How well do first-principles methods describe Sc4BCl6 (Pbam)?

Volume. Calculations give 23.91 Å³/atom with r²SCAN and 23.3 Å³/atom with r2SCAN+rVV10. Measurements give 23.41 Å³/atom (diffraction).